{"formula": "Y2ScAlN4", "sg": "I-4m2", "xc": "AM05", "computed smallest direct gap [eV]": 0.400}
{"formula": "Mg2Ni2Si3", "sg": "C2/m", "xc": "hybrid DFT (HSE06)", "computed band gap [eV]": 0.00}
{"formula": "Mn3Ge", "sg": "P6_3/mmc", "case": "under 4 GPa pressure", "xc": "DFT (PBEsol)", "volume [Å³/atom]": 11.3}
{"formula": "YFO (YFeO3)", "sg": "R-3c", "xc": "DFT (PBEsol)", "remark": "doubtful", "formation energy [eV/atom]": -2.47}
{"formula": "Co2B", "sg": "I4/mcm", "expt.": "ordered moment 0.764 μB (for Co, saturation magnetization)", "xc": "DFT (r2SCAN)", "density of states within about 0.2 eV of the Fermi level [states/eV per atom]": 0.483, "spin polarisation near the Fermi level [%]": -52.57, "largest spin moment on one atom [μB]": 1.398}
{"formula": "AlB4N5", "sg": "I-4", "xc": "hybrid DFT (HSE06)", "volume [Å³/atom]": 6.6}
{"formula": "CuScGaTe4", "sg": "P222", "xc": "DFT (r2SCAN)", "density [g/cm³]": 5.047, "mean distance to the nearest neighbour [Å]": 2.615, "lattice constant a [Å]": 5.478, "lattice constant b [Å]": 6.364, "lattice constant c [Å]": 6.499, "mean distance from the Sc site to its 4 nearest neighbours [Å]": 2.793}
{"formula": "ordered Hg0.25Zn0.75S0.75Te0.25", "sg": "R3m", "xc": "DFT-LDA", "remark": "doubtful: it includes the strain energy of another functional's geometry", "formation energy [eV/atom]": -0.59}
{"formula": "Sr8SnPbO12", "sg": "R-3", "case": "ε_[11-20] = -2%, uniaxial", "xc": "hybrid DFT (HSE06)", "computed band gap [eV]": 3.78}
{"formula": "Zr5Rh4Co", "sg": "P4/mmm", "xc": "PET-OMat-S (machine-learned potential)", "shear modulus (Hill average) [GPa]": 23.19, "Young's modulus (Hill average) [GPa]": 66.28, "elastic constant C11 [GPa]": 164.0, "elastic constant C12 [GPa]": 152.0, "elastic constant C13 [GPa]": 141.2, "elastic constant C33 [GPa]": 208.3}
{"formula": "HfFeAuSi2", "sg": "I-4m2", "xc": "DFT (r2SCAN)", "elastic constant C33 [GPa]": 328.6, "elastic constant C44 [GPa]": 60.69, "Poisson's ratio (Hill average)": 0.317, "longitudinal speed of sound in a polycrystal [km/s]": 5.158, "transverse speed of sound in a polycrystal [km/s]": 2.670, "elastic Debye temperature [K]": 362.0}
{"formula": "TaSn3S2Se6", "sg": "P3m1", "xc": "mBEEF", "remark": "doubtful: it includes the strain energy of another functional's geometry", "formation energy [eV/atom]": -0.40}
{"formula": "VNi7", "sg": "Fm-3m", "xc": "DFT (r2SCAN)", "remark": "doubtful", "density of states within about 0.2 eV of the Fermi level [states/eV per atom]": 0.948, "spin polarisation near the Fermi level [%]": -78.89, "shear modulus (Hill average) [GPa]": 101.0, "Young's modulus (Hill average) [GPa]": 262.3, "elastic constant C11 [GPa]": 296.8, "elastic constant C12 [GPa]": 177.8}
{"formula": "Ca3Cr2O7", "sg": "I4/mmm", "xc": "DFT (PBEsol)", "remark": "not the ground state", "formation energy [eV/atom]": -2.56}
{"formula": "Zr2MnIr2CuAl2", "sg": "P-4m2", "case": "P-4m2 order with 33% unlike pairs", "xc": "DFT (r2SCAN)", "density of states within about 0.4 eV of the Fermi level [states/eV per atom]": 0.448, "energy relative to the P-4m2 order with 100% unlike pairs [meV/atom]": 103.0}
{"formula": "rock-salt GeS", "sg": "Fm-3m", "case": "at 2 GPa", "expt.": "GeS (orthorhombic layered alpha-GeS, Pnma) at ambient pressure: band gap 1.69 eV (0 K, optical absorption)", "xc": "OFR2", "computed band gap [eV]": 0.00}
{"formula": "Mn4FeAl2O", "sg": "P-3m1", "xc": "SevenNet-l3i5 (machine-learned potential)", "remark": "doubtful: it relaxed to a cell whose proportions differ from the given one's by over 8%", "elastic constant C44 [GPa]": 73.01, "Poisson's ratio (Hill average)": 0.300, "longitudinal speed of sound in a polycrystal [km/s]": 6.803, "transverse speed of sound in a polycrystal [km/s]": 3.633, "elastic Debye temperature [K]": 511.2}
{"formula": "FeRh2Al", "sg": "P4/mmm", "case": "UUD spin structure", "xc": "GAM", "net magnetic moment [μB/atom]": 0.38}
{"formula": "rubidium dibromoiodate (RbIBr2)", "sg": "R-3m", "case": "ε_[0001] = +2.4%, uniaxial", "xc": "DFT (r2SCAN)", "hole mass (harmonic mean over directions) [m_e]": 2.151, "energy relative to the unstrained cell [meV/atom]": 0.787, "uniaxial stress, positive in tension [GPa]": 0.191}
{"formula": "Pt7Ni5", "sg": "Pmm2", "xc": "HSE12", "net magnetic moment [μB/atom]": 0.64}
{"formula": "ZrPd2Co", "sg": "P4/mmm", "xc": "MS2", "net magnetic moment [μB/atom]": 0.21}
{"formula": "LaZrN2", "sg": "P4/mmm", "xc": "DFT (PBEsol)", "bulk modulus [GPa]": 184}
{"formula": "ordered SnS0.8Se0.2", "sg": "I4/m", "xc": "DFT (PBEsol)", "volume [Å³/atom]": 24.3}
{"formula": "CoPd2IrGe8", "sg": "C2", "xc": "DFT (r2SCAN)", "density of states within about 0.4 eV of the Fermi level [states/eV per atom]": 0.294}